BaSn₃S₄ [Cmmm] by DFT (PBEsol) → frequency of the lowest Γ-point optical mode (negative values denote imaginary frequencies) -129.3 cm-1
In2AlP2As [P3m1], +1.6% biaxial strain in the (0001) plane by PET-OMAD-S (machine-learned potential) → average volume per atom 25.1 A^3/atom
HP-clinoenstatite MgSiO₃, +2% equibiaxial strain in (100) by WC → calculated minimum direct band gap 4.743 eV; vs measured: unstrained MgSiO3 (enstatite, Pbca): band gap 8.8 eV (300 K, normal-incidence specular reflectance)
Mo₅Cu [C2/m] by hybrid DFT (HSE06) → ΔHf 0.39 eV per atom
InGaS3 [P61], +2% biaxial strain in the (0001) plane by hybrid DFT (HSE06) → calculated minimum direct band gap 3.257 eV, strain energy per atom 2.703 meV/atom, average in-plane normal stress (+ tensile, − compressive) 0.955 GPa; vs measured: unstrained InGaS3 (P61): band gap 2.73 eV (imaging spectroscopic ellipsometry)
Ti2Br5Cl [Amm2] by r2SCAN+D3(BJ) → average volume per atom 27.5 A^3/atom
BeCd₃TeSe₃ [R3m] by hybrid DFT (HSE06) → effective mass of electrons 0.14 m0
In2AlGaS4 [P1] by DFT (r2SCAN) → average volume per atom 24.7 A^3/atom
TiGeO₄ [Cmmm] by DFT (r2SCAN) → density ρ 5.143 g/cm³, ⟨dNN⟩ 1.909 Å, unit-cell parameter a 6.389 Å, unit-cell parameter b 6.425 Å, c-axis lattice parameter 2.902 Å, average Ti-site bond length (6 nearest neighbors) 1.953 Å
Ti₅In₂ [C2/m] by DFT (r2SCAN) → ΔHf -0.18 eV per atom
MoPt₂ [Immm], at 8 gigapascals by hybrid DFT (HSE06) → calculated band gap 0.00 eV
Si₃Ge₆C [R3m], +2% axial strain along [0001] at fixed cross-section by DFT (r2SCAN) → DOS near EF (about ±0.2 eV) 0.053 states/eV per atom, strain energy per atom 4.773 meV/atom, σ_uniaxial (tensile > 0) 3.884 GPa
Na₂NbVS₄ [P6̄m2] by DFT (r2SCAN) (remark: doubtful: the gap is so narrow that the bands may be inverted) → hole effective mass (harmonic mean over directions) 0.894 m0
TaCu3Al2 [P63/mmc] by DFT (PBEsol) → average volume per atom 13.5 A^3/atom
KNaTa2O6 [Amm2] by r2SCAN+rVV10 → average volume per atom 12.5 A^3/atom
CsY5S8 [C2/m], on the lattice of CsIn5S8 by DFT (r2SCAN) → ⟨dNN⟩ 2.692 Å, average Y-site bond length (first coordination sphere) 2.673 Å
KBiZr2O6 [R3] by hybrid DFT (HSE06) → calculated minimum direct band gap 4.982 eV, median optical transition energy E_med 8.591 eV
WNi₃ [Pm3̄n] by DFT (r2SCAN) → average volume per atom 11.8 A^3/atom
Rh₂RuAl₄ [R3m], +2% (0001) biaxial strain, out-of-plane dimension fixed by DFT (r2SCAN) → strain energy per atom 12.22 meV/atom, average in-plane normal stress (+ tensile, − compressive) 6.481 GPa
Ni₃Cu₂Zn₃ [Immm], -3% equibiaxial strain in (001) by DFT (r2SCAN) → distance from nickel to the furthest atom in its first coordination sphere 2.954 Å, lattice strain perpendicular to the (001) planes 1.991 %
CsLiLaRuO₆ [F4̄3m] by DFT (r2SCAN) → DOS near EF (about ±0.2 eV) 0.542 states/eV per atom
Cu₄In₂SnSb [Pm] by DFT (r2SCAN) → ΔHf 0.06 eV per atom
HfSn₃S₆Se₂ [P3m1] by optB88-vdW (remark: doubtful: it includes the strain energy of another functional's geometry) → ΔHf -0.81 eV per atom
Sc4Au4Te7Se [R3m] by MN15-L → hole effective mass (harmonic mean over directions) 0.243 m0
Al₄N₂AsSb [Pmm2], +2% equibiaxial strain in (100) by hybrid DFT (HSE06) → calculated band gap 0.00 eV
Zn₇S₃Se₄ [Imm2] by hybrid DFT (HSE06) → calculated minimum direct band gap 2.582 eV
ordered Ga₀.₄Al₀.₆P [R3m], uniaxially strained by +3.6% along [112̄0] by DFT (r2SCAN) → unit-cell parameter a 3.867 Å, c-axis lattice parameter 47.03 Å, density ρ 3.002 g/cm³, ⟨dNN⟩ 2.366 Å, shortest bond length from P to its first coordination sphere 2.365 Å, distance from phosphorus to the furthest atom in its first coordination sphere 2.398 Å
Bi₃AsTe₆ [R3m] by r2SCAN+rVV10 → hole effective mass (harmonic mean over directions) 0.140 m0
BiZnPTe [R3̄m], -0.5% equibiaxial strain in (0001) by r2SCAN+D3(BJ) → average volume per atom 25.6 A^3/atom
CaPdO3 [P63/mmc] by SCAN → effective mass of electrons 0.92 m0
KRbCu₂C₄ [P4/mmm] by M08-HX → threshold energy for strong absorption (10 per micrometer) 5.254 eV, R(589 nm) 7.259 %, refractive index at a wavelength of 589 nm 1.738, imaginary refractive index (589 nm) 0.000, refractive index at a wavelength of 193 nm 1.888, imaginary refractive index (193 nm) 0.891
Pb₂ZnS₂Se [Cmc2₁], cell parameters taken from Cd₂ZnS₂Se by hybrid DFT (HSE06) → calculated minimum direct band gap 1.471 eV